DFT results

Zr2C (dizirconium carbide) (space group R-3m, rhombohedral) / DFT (r2SCAN) (remark: doubtful: two programs disagree under PBEsol) / volume: 17.3 Å³/atom
Si1 Ta1 (space group Cmcm, orthorhombic) / DFT (PBEsol) / volume: 15.0 Å³/atom
C1 Ir1 N1 Pt1 Sr2 (space group F222, orthorhombic) / MS-B86bl / volume: 19.6 Å³/atom
Ca1 Ni1 Sn1 (space group P4/nmm, tetragonal) / vdW-DF3-opt2 / volume: 22.0 Å³/atom
Tl2CdGeS4 (space group I-42m) / hybrid DFT (HSE06) / volume: 25.6 Å³/atom
Cs2Na2OIBr (space group I4mm) / MACE-MPA-0 (machine-learned potential) / volume: 33.8 Å³/atom
Al4 N3 P1 (space group P-43m, cubic), under 16 GPa pressure / PET-OMat-S (machine-learned potential) / volume: 11.7 Å³/atom
In2 S1 Sc2 (space group R-3m, rhombohedral), -1% strain applied along the [11-20] axis / PET-MAD-S 1.6 (machine-learned potential) / volume: 22.2 Å³/atom
F6 K2 Lu1 Na1 (space group I4/m, tetragonal) / SevenNet-0+D3(BJ) (machine-learned potential) / volume: 16.1 Å³/atom
B2 Cl3 I3 (space group P-6, hexagonal), under 1.5 GPa pressure / optPBE-vdW / volume: 30.9 Å³/atom
Hf1 O8 Sn3 (space group P-4m2, tetragonal), under 2.5 GPa pressure / r2SCAN+SOC / volume: 13.5 Å³/atom
Ga (gallium) (space group Cmcm, orthorhombic) / MS-PBEl / volume: 18.4 Å³/atom; vs measured: volume = 18.68 Å³/atom (257 K, diffraction)